DFT results

PBEsol predicts that the rhombohedral Ga2Ag3 (10-11) surface (R-3) (slab thickness = 12.0 Å) (remark: doubtful) has a density of electronic states g(E) within roughly 0.2 eV on either side of the Fermi level of 0.302 states/eV per atom. PBEsol predicts that the (100) surface of BaZnIn3 (I4mm) (4.7 Å film) has a vacuum work function of 3.7 eV. mBEEF predicts that a neutral native Ga interstitial in tetragonal silver gallium telluride (P-4m2) (relative to the pure elements, supercell of 32 atoms) (remark: doubtful: it includes the strain energy of another functional's geometry) has a formation energy E_f of 1.3 eV. PBEsol predicts that monoclinic Al7Ni2Co5 (C2/m) has a density of electronic states g(E) within roughly 0.4 eV on either side of the Fermi level of 0.571 states/eV per atom, a degree of spin polarisation around EF of 2.50 % and a largest on-site spin moment of 0.117 μB. mBEEF gives a neutral B interstitial in Ta5Nb2MoC8 (C2/m) (32-atom cell, from the pure elements) (remark: doubtful: it includes the strain energy of another functional's geometry) a formation energy E_f of 2.5 eV. HSE06 predicts that trigonal In4P3As (P3m1) has a calculated energy gap of 1.1 eV. PET-OMAD-S (machine-learned potential) predicts that Hf4C2AsSe (P-6m2) (remark: without LO-TO splitting) has a maximum zone-center phonon frequency (no LO-TO splitting) of 553 cm-1. r²SCAN predicts that a Fe atom occupying a Co lattice site in tetragonal Al5CoIr4 (P4/mmm) (sublattice concentration 1/4) (remark: doubtful) has a unit-cell edge length a of 2.962 Å, a unit-cell edge length c of 14.86 Å, an average of the 8 shortest interatomic distances from the doping site of 2.488 Å and a relative change in mean atomic volume of 0.134 %. PET-MAD-S 1.6 (machine-learned potential) predicts that trigonal GaZnAg (P3m1) has a volume of 16 A^3/atom. r²SCAN gives tetragonal Cu4FeS4 (I-42m) a unit-cell edge length a of 5.331 Å and a unit-cell edge length c of 10.54 Å. PBEsol+DMFT gives Ti2CoGa (P4/mmm) a largest long-lived d-shell local moment in the paramagnetic state of 0.284 μB, a largest instantaneous d-shell magnetic moment of 1.649 μB and a ratio of the quasiparticle effective mass to the band mass of 1.358. optPBE-vdW predicts that a Cu atom occupying a Ti lattice site in monoclinic titanium trisulfide (P21/m) (sublattice concentration 1/8) (remark: doubtful: it includes the strain energy of another functional's geometry) has a substitutional energy of 5.1 eV. r²SCAN gives Pd5Se (C2/m) an enthalpy of formation of -0.1 eV/atom. HSE06 predicts that a Zn atom occupying a B lattice site (4-fold site) in alpha-potassium octahydrotriborate (x_Zn = 16.7%) has a calculated largest eigenvalue gap in the neighborhood of the Fermi level of 3.834 eV, a calculated ε(lowest unoccupied) − ε(highest occupied) of 1.672 eV, a total spin magnetic moment of the cell of 1 μB and a largest on-site spin moment of 0.217 μB. optB88-vdW gives a neutral Zn-on-Na antisite in NaZnP (P63/mmc) (24-atom cell) a calculated ε(lowest unoccupied) − ε(highest occupied) of 0.000 eV. r2SCAN+rVV10 gives trigonal PtMnBaO6 (P312) a volume of 14 A^3/atom. WC gives the trigonal TaCs2Br6 (0001) surface (P-3m1) (slab thickness = 6.3 Å) an E_surf of 0.1 J m-2. r²SCAN gives Zn6Sb3AsO12 (Pc) (remark: doubtful) an orientationally averaged effective hole mass (harmonic average) of 3.053 mₑ. r²SCAN predicts that LaIrAl2 (R3m) has an enthalpy of formation of -0.8 eV/atom. r²SCAN predicts that the tetragonal ZnIr2Sc3 (110) surface (P4/mmm) (slab thickness = 4.5 Å) has a mean distance to the closest neighbouring atom of 2.650 Å, a distance between the top and bottom atomic planes of the slab of 2.369 Å and a shortest interatomic distance of 2.610 Å. r2SCAN+rVV10 predicts that LaCrCl6 (Fm-3m) has an enthalpy of formation of -2.0 eV/atom. PBE0 gives rutile hafnia a calculated energy gap of 6.4 eV. In experiments on HfO2 (monoclinic, P21/c), the band gap is 5.7 eV. HSE12s gives Ir3Co (Imm2) a calculated energy gap of 0.0 eV. r²SCAN predicts that a neutral Bi vacancy defect in rhombohedral BiRh3Mg3 (R-3m) (relative to the pure elements, supercell of 28 atoms) has a formation energy E_f of 2.5 eV. HSE06 gives the tetragonal AuPt5 (110) surface (P4/mmm) (slab thickness = 5.9 Å) a calculated energy gap of 0.0 eV. vdW-DF predicts that a neutral O vacancy defect (site 2 of 3) in monoclinic ScBaAsO5 (C2/c) (relative to the pure elements, supercell of 32 atoms) (remark: doubtful: it includes the strain energy of another functional's geometry) has a formation energy E_f of 2.4 eV. r2SCAN+rVV10+SOC gives a neutral Sr-on-Ca antisite (site 2 of 3) in SrCa5Ag6 (P2/m) (24-atom cell) a density of electronic states g(E) within roughly 0.4 eV on either side of the Fermi level of 0.657 states/eV per atom. HISS gives a (110) film of Rh5Ni (about 8 Å thick ({100} on the underlying cubic axes), with Pd for the outermost Ni) a density of electronic states g(E) within roughly 0.2 eV on either side of the Fermi level of 1.056 states/eV per atom. BEEF-vdW gives a Ga atom occupying a Ti lattice site in rhombohedral TiCaSb2 (R-3m) (sublattice concentration 1/7) a density of electronic states g(E) within roughly 0.4 eV on either side of the Fermi level of 0.475 states/eV per atom. HSE06 gives the orthorhombic Cu2LiCsBr4 (100) surface (I222) (slab thickness = 9.8 Å) an EA of 2.5 eV. rev-vdW-DF2 predicts that a neutral As vacancy defect in monoclinic Ba2GeNAs (P21/m) (relative to the pure elements, supercell of 40 atoms) has a formation energy E_f of 2.0 eV. HSE06 gives Ni3Fe (R-3m) a density of electronic states g(E) within roughly 0.2 eV on either side of the Fermi level of 0.417 states/eV per atom, a degree of spin polarisation around EF of -49.90 % and a largest on-site spin moment of 3.130 μB. As measured, Ni3Fe (Pm-3m) has an ordered moment of 2.75 μB (for Fe, neutron diffraction).